Computed values

- Se2 Zr1 in P63mc, nanosheet, N = 4 layers: rev-vdW-DF2 (remark: doubtful) EA 5.60 eV [measured: Se2 Zr1 (P-3m1): electron affinity = 5.02 eV ((001) face, photoemission threshold minus known band gap)]
- Ca2 La1 Rh1 in Cmcm: r2SCAN+rVV10 density of electronic states g(E) within roughly 0.4 eV on either side of the Fermi level 0.718 states/eV per atom
- Ba1 Sb2 Sn4 in R-3m, neutral vacancy on the tin sublattice (VSn) (4-fold site), simulation box of 28 atoms: PBEsol (remark: doubtful) density of electronic states g(E) within roughly 0.4 eV on either side of the Fermi level 0.418 states/eV per atom
- Au1 Mg8 Rh3 in C2/m: r²SCAN mean atomic volume 17.3 Å3/atom
- YCd7Se8 in P4/mmm, far pair: r²SCAN density of electronic states g(E) within roughly 0.4 eV on either side of the Fermi level 0.129 states/eV per atom
- ordered Cd0.75Zn0.25S in R3m, (11-20) surface plane, 10.1 Å thick layer: Stillinger-Weber (force field) surface energy per unit area 0.95 J/m^2
- Ru5Rh2Al7 in P2/m, Cu substituting for Ru (site 2 of 3), 1 in 10: BEEF-vdW density of electronic states g(E) within roughly 0.4 eV on either side of the Fermi level 0.539 states/eV per atom
- Ba6Sr5Mg in C2/m: r²SCAN unit-cell edge length a 12.99 angstrom, lattice constant b 18.94 angstrom, lattice constant c 6.526 angstrom, crystal density 3.077 g cm⁻³, average distance from each atom to its closest neighbor 4.024 angstrom, average distance from Mg to its 8 nearest neighbors 3.878 angstrom
- La1 Mg1 Pd2 in R-3m, (10-10) surface plane, 7.8 Å thick layer: optB88-vdW workfunction 2.88 eV
- Al1 Mn3 Nb2 in P63/mmc, (10-10) surface plane, 4.2 Å thick layer: HSE06 calculated band-gap energy 0.00 eV
- Al2 Mg1 Zn2 in I4/mmm, (100) surface plane, 7.7 Å thick layer: HSE06 (remark: doubtful: it includes the strain energy of another functional's geometry) surface energy per unit area 1.06 J/m^2
- Ba1 Co2 S3 in Cmcm, substitutional chlorine on the sulfur site (ClS) (4-fold site), sublattice concentration 1/12: HSE06 (remark: doubtful: it includes the strain energy of another functional's geometry) ΔE_sub 0.66 eV
- AlBN2 in Pc, (010) surface, 11.3 Å film: r²SCAN calculated band-gap energy 3.40 eV
- Pd1 Pt1 Se4 in C2/m: OFR2 density of electronic states g(E) within roughly 0.2 eV on either side of the Fermi level 0.323 states/eV per atom
- Y5TeSe5 in C2/m, (010) surface, 8.6 Å film: SevenNet-0 (machine-learned potential) surface energy per unit area 0.31 J/m^2
- In1 O6 Sr2 Ta1 in C2/m: r²SCAN unit-cell edge length a 9.940 angstrom, lattice constant b 5.755 angstrom, lattice constant c 5.795 angstrom